{"compound": "Th3Te3H3IBr2", "space_group": "Cm", "system": "on the lattice of Th3Se3H3IBr2", "method": "rVV10", "remark": "without LO-TO splitting", "highest optical phonon frequency at Γ [cm-1]": 1068}
{"compound": "ordered Zr0.5Ti0.5Se2", "space_group": "P2/m", "system": "+3% biaxial strain in the (100) plane", "method": "rVV10", "cell volume per atom [A^3/atom]": 25.2, "experimental value": "unstrained Zr0.5Ti0.5Se2 (P2/m): volume 23.13 Å³/atom (diffraction)"}
{"compound": "NaLi3Br4", "space_group": "Pm-3m", "method": "DFT (PBEsol)", "Hill shear modulus [GPa]": 16.62, "E_VRH [GPa]": 41.31, "maximum phonon frequency at Γ (simulation cell) [cm-1]": 218.7, "E_mix (ref. NaBr and LiBr, both Fm-3m) [meV atom⁻¹]": 26.83, "Poisson's ratio (Hill)": 0.243, "longitudinal wave speed c_L in a polycrystal [km/s]": 3.743}
{"compound": "Ba4MgZn3Ge4", "space_group": "I-42m", "method": "DFT (PBEsol)", "lowest optical-branch frequency at the BZ center (negative for an imaginary mode) [cm-1]": 61.28}
{"compound": "Y2Ag2Te", "space_group": "P-6m2", "method": "HSEsol", "theoretical band gap [eV]": 0.00}
{"compound": "SnPbAuI7", "space_group": "P1", "method": "DFT (r2SCAN)", "remark": "without LO-TO splitting", "highest optical phonon frequency at Γ [cm-1]": 186}
{"compound": "KHg2GaSe4", "space_group": "I-4", "method": "MACE-MPA-0 (machine-learned potential)", "cell volume per atom [A^3/atom]": 32.0}
{"compound": "ordered Cs0.25Rb0.25K0.5Cl", "space_group": "P2/m", "method": "PET-OMat-S+D3(BJ) (machine-learned potential)", "bulk modulus B [GPa]": 17}
{"compound": "ordered Cd0.125Hg0.5Zn0.375Se", "space_group": "R3m", "method": "Stillinger-Weber (force field)", "bulk modulus B [GPa]": 58}
{"compound": "fcc calcium", "system": "+3% uniaxial strain along [111], other dimensions held", "method": "DFT (PBEsol)", "ρ(300 K) [micro-ohm cm]": 9.5, "experimental value": "unstrained Ca (Fm-3m): resistivity 3.45 μΩ cm (293 K, electrical conductivity)"}
{"compound": "InGeSb", "space_group": "P63mc", "method": "hybrid DFT (HSE06)", "mean density of states in a window of roughly ±0.2 eV centred on E_F [states/eV per atom]": 0.359, "Hill shear modulus [GPa]": 20.79, "E_VRH [GPa]": 51.53, "elastic stiffness constant C11 [GPa]": 64.36, "elastic stiffness constant C12 [GPa]": 31.88, "elastic stiffness constant C13 [GPa]": 16.21}
{"compound": "BaSrAlNbO6", "space_group": "F-43m", "method": "DSH", "theoretical band gap [eV]": 5.49}
{"compound": "FePt2Ni", "space_group": "Cmmm", "method": "DFT (PBEsol)", "cell volume per atom [A^3/atom]": 13.2}
{"compound": "Ti3TaSn2", "space_group": "P-3m1", "method": "hybrid DFT (HSE06)", "lowest optical-branch frequency at the BZ center (negative for an imaginary mode) [cm-1]": 94.99}
{"compound": "ordered AuTlI1.5Br2.5", "space_group": "P1", "system": "+3% biaxial strain in the (001) plane, other dimensions held", "method": "hybrid DFT (HSE06)", "theoretical band gap [eV]": 1.25}
{"compound": "Ti6InGe", "space_group": "P-6m2", "method": "DFT (r2SCAN)", "formation energy per atom [eV/atom]": -0.30}
{"compound": "L12 CoPt3", "system": "+3.6% shear strain between [110] and [001]", "method": "TPSS", "mean density of states in a window of roughly ±0.2 eV centred on E_F [states/eV per atom]": 1.046, "average electron speed at the Fermi level [10⁵ m/s]": 3.495, "spin polarisation in the vicinity of the Fermi level [%]": -21.82, "largest local magnetic moment (spin contribution) [μB]": 2.042, "strain energy per atom [meV atom⁻¹]": 7.551, "shear component of the stress tensor [GPa]": 4.648, "experimental value": "unstrained CoPt3 (L1_2 ordered, Pm-3m): ordered moment 1.64 μB (for Co, bulk, chemically ordered, polarized neutron scattering)"}
{"compound": "WTiSe3Te", "space_group": "P3m1", "method": "r²SCAN-L", "theoretical band gap [eV]": 0.00}
{"compound": "Ba4BiTe2Br", "space_group": "I4/mmm", "method": "GAM", "remark": "doubtful", "direction-averaged optical dielectric constant": 6.997, "long-wavelength index of refraction (isotropic average)": 2.645}
{"compound": "CaLaAgTe3", "space_group": "P21/m", "method": "DFT (r2SCAN)", "average electron effective mass [m_e]": 0.43}
{"compound": "InB3AsBi3", "space_group": "Amm2", "method": "DFT (r2SCAN)", "remark": "without LO-TO splitting", "highest optical phonon frequency at Γ [cm-1]": 556}
{"compound": "SrPb5S6", "space_group": "C2/m", "method": "DFT (r2SCAN)", "formation energy per atom [eV/atom]": -0.99}
{"compound": "InSiCN", "space_group": "P3m1", "method": "DFT (PBEsol)", "bulk modulus B [GPa]": 173}
{"compound": "MgLu2TiO6", "space_group": "R-3", "method": "DFT (r2SCAN)", "harmonic average of the effective mass of holes over crystal directions [m_e]": 0.995}